First-principles data

D019 SnTi3 by r2SCAN -> lattice constant a 5.891 Å, lattice parameter c 4.752 Å, theoretical density 6.099 g/cm3, avg. NN distance rNN 2.916 Å, min. internuclear distance 2.911 Å [observed: a = 5.921, c = 4.762 Å (D0_19), density = 6 g/cm³]
Ni4La2GeP3 (space group Cmm2), phosphorus-site selenium (site 3 of 3), substitution level 1/9 by r2SCAN -> lattice constant a 5.687 Å, cell length b 5.694 Å, lattice parameter c 10.06 Å, average distance from the impurity site to the 5 nearest atoms 2.565 Å, relative change in volume per atom 2.354 %
orthorhombic PtSi (space group Pnma), Be substituting for Pt, 1 in 16 by r2SCAN -> lattice constant a 5.543 Å, cell length b 3.616 Å, lattice parameter c 5.961 Å, average distance from the impurity site to the 10 nearest atoms 2.617 Å, relative change in volume per atom -0.918 %
HoSb (space group Fm-3m) by PBEsol -> lattice constant a 6.127 Å, theoretical density 8.278 g/cm3, avg. NN distance rNN 3.064 Å, min. internuclear distance 3.064 Å [observed: a = 6.13 Å (NaCl type)]
ScNaP2S6 (space group Fdd2), scandium-site hafnium, substitution level 1/4 by r2SCAN -> lattice constant a 8.225 Å, cell length b 11.26 Å, lattice parameter c 21.86 Å, average distance from the impurity site to the 6 nearest atoms 2.583 Å, relative change in volume per atom -0.311 %
InK4Br5 (space group I4/m), bromine-site sulfur (next to 2 In and 4 K), substitution level 1/20 by r2SCAN -> lattice constant a 10.40 Å, lattice parameter c 6.572 Å, average distance from the impurity site to the 6 nearest atoms 3.055 Å, relative change in volume per atom -1.735 %
TiCs2P2 (space group Ibam), titanium-site vanadium, substitution level 1/6 by HSE06 -> lattice constant a 7.752 Å, cell length b 14.17 Å, lattice parameter c 6.423 Å, average distance from the impurity site to the 4 nearest atoms 2.325 Å, relative change in volume per atom -0.519 %
VTiZr2Te8 (space group C2/m) by r2SCAN+D3(BJ) -> lattice constant a 27.09 Å, cell length b 3.855 Å, lattice parameter c 6.737 Å, theoretical density 6.346 g/cm3, avg. NN distance rNN 2.821 Å, lattice parameter β (conventional cell) 104.4 °
MnPt8 (space group I4/mmm) by PBEsol -> lattice constant a 8.267 Å, lattice parameter c 3.894 Å
Zn2GeSiAs4 (space group P1) by r2SCAN -> lattice constant a 6.868 Å, cell length b 6.878 Å, lattice parameter c 7.960 Å, theoretical density 4.976 g/cm3, avg. NN distance rNN 2.377 Å, mean bond length at the Ge site for 4-fold coordination 2.467 Å
AuRhMg2 (space group Fm-3m) by r2SCAN -> lattice constant a 6.323 Å
SnRb2As2 (space group Ibam) by r2SCAN -> lattice constant a 7.502 Å, cell length b 14.13 Å, lattice parameter c 6.958 Å [observed: a = 7.454, b = 13.974, c = 6.942 Å (diffraction, on the paper's own axes)]
ReWNb2Se8 (space group Pmm2), rhenium-site indium, substitution level 1/4 by r2SCAN+D3(BJ) -> lattice constant a 3.429 Å, cell length b 12.88 Å, lattice parameter c 5.895 Å, average distance from the impurity site to the 6 nearest atoms 2.725 Å, relative change in volume per atom 2.801 %
Ga3InPSb3 (space group Amm2), antimony-site tin (next to 3 Ga and 1 In), substitution level 1/12 by r2SCAN -> lattice constant a 4.269 Å, cell length b 8.570 Å, lattice parameter c 12.24 Å, average distance from the impurity site to the 4 nearest atoms 2.652 Å, relative change in volume per atom 0.019 %
AlRuTi4N2 (space group P-6m2), ruthenium-site tin, substitution level 1/4 by r2SCAN -> lattice constant a 2.972 Å, lattice parameter c 13.45 Å, average distance from the impurity site to the 12 nearest atoms 2.882 Å, relative change in volume per atom 2.068 %
SnNiNb (space group P6_3/mmc), tin-site zinc, substitution level 1/12 by r2SCAN -> lattice constant a 4.380 Å, lattice parameter c 5.823 Å, average distance from the impurity site to the 3 nearest atoms 2.468 Å, relative change in volume per atom -1.045 %
In3SbTe2 (space group P-3m1) by r2SCAN -> lattice constant a 4.359 Å, lattice parameter c 10.72 Å
HPbOI (space group C2/m) by r2SCAN+rVV10 -> lattice constant a 12.10 Å, cell length b 4.191 Å, lattice parameter c 7.836 Å, theoretical density 6.797 g/cm3, avg. NN distance rNN 1.838 Å, lattice parameter β (conventional cell) 120.3 ° [observed: HPbOI (orthorhombic): density = 6.83 g/cm³ (293 K)]
Y4CSn2 (space group I4/mmm) by r2SCAN -> lattice constant a 4.790 Å, lattice parameter c 15.94 Å
La2GeI2, iodine-site bromine in a sheet, substitution level 1/14 by r2SCAN -> lattice constant a 4.497 Å, thickness between the outermost atoms 7.492 Å, average distance from the impurity site to the 3 nearest atoms 3.100 Å, per-atom area change ΔA/A0 -0.273 %
Pd4W (space group I4/m) by r2SCAN -> lattice constant a 6.222 Å, lattice parameter c 3.840 Å, theoretical density 13.62 g/cm3, avg. NN distance rNN 2.718 Å, mean bond length at the W site for 12-fold coordination 2.747 Å
Ga6LaCa2 (space group P6/mmm) by PBEsol -> lattice constant a 7.352 Å, lattice parameter c 4.338 Å, theoretical density 5.213 g/cm3, avg. NN distance rNN 2.719 Å, min. internuclear distance 2.442 Å
Ta (space group Im-3m) by r2SCAN -> lattice constant a 3.307 Å [observed: a = 3.31 Å (bcc)]
Zr2Hf5C3N4 (space group Cm), zirconium-site tin (next to 3 C and 3 N), substitution level 1/6 by r2SCAN -> lattice constant a 5.630 Å, cell length b 3.251 Å, lattice parameter c 18.70 Å, average distance from the impurity site to the 6 nearest atoms 2.319 Å, relative change in volume per atom 0.205 %